{"formula": "BaCdPF", "sg": "P4/nmm", "xc": "MACE-MPA-0 (machine-learned potential)", "volume [Å³/atom]": 23.3}
{"formula": "CoCaCr4O8", "sg": "F-43m", "xc": "PET-OMat-S (machine-learned potential)", "remark": "not the ground state", "volume [Å³/atom]": 11.6}
{"formula": "β-Y2Si2O7", "sg": "C2/m", "xc": "PBE", "volume [Å³/atom]": 13.3, "experimental value": "volume 12.92 Å³/atom (280 K, diffraction)"}
{"formula": "ordered Ga0.5Al0.5N", "sg": "R3m", "xc": "PBEsol", "volume [Å³/atom]": 10.9}
{"formula": "TiSiO4", "sg": "Cmmm", "xc": "rigid-ion Morse (force field)", "volume [Å³/atom]": 9.4}
{"formula": "NaMnO2", "sg": "P-1", "xc": "CHGNet 0.3.0 (machine-learned potential)", "volume [Å³/atom]": 11.3, "experimental value": "NaMnO2 (C2/m): volume 10.70 Å³/atom (diffraction)"}
{"formula": "tetragonal BaTiO3", "sg": "P4mm", "xc": "r2SCAN+D3(BJ)", "volume [Å³/atom]": 12.8, "experimental value": "volume 12.81 Å³/atom (298 K, diffraction)"}
{"formula": "In2GaAlN4", "sg": "Aem2", "xc": "r2SCAN", "volume [Å³/atom]": 13.1}
{"formula": "H2PbFe2As2O10", "sg": "C2/m", "xc": "PBE", "volume [Å³/atom]": 12.0, "experimental value": "volume 11.50 Å³/atom (diffraction)"}
{"formula": "TaTiWC3", "sg": "I4mm", "xc": "PET-OMat-S (machine-learned potential)", "volume [Å³/atom]": 10.7}
{"formula": "Co6HfZr2Si6", "sg": "C2/m", "case": "biaxial ε_∥ = +2%, (100) plane", "xc": "SevenNet-l3i5 (machine-learned potential)", "volume [Å³/atom]": 13.8}
{"formula": "Ta2NbN3", "sg": "P-62m", "xc": "PBEsol", "volume [Å³/atom]": 11.2}